Simulation summary

1. trigonal Ge7C in P3m1, No. 156, +4.5% shear strain between [0001] and [1-100]: DFT (PBE) strain energy 5.676 meV per atom, shear stress τ 1.896 GPa
2. elpasolite Rb2NaYF6 in Fm-3m: DFT (r2SCAN) calculated minimum direct band gap 7.594 eV
3. GeS in Fm-3m, on the lattice of GeSe: rSCAN calculated minimum direct band gap 0.377 eV [experimental value: unstrained GeS (Pnma): smallest direct gap 1.7 eV (single crystal, 20 K, photoreflectance)]
4. orthorhombic Ga2Al3P2As3 in Imm2, No. 44, -2% biaxial strain in the (100) plane: HSE06@PBE calculated minimum direct band gap 1.973 eV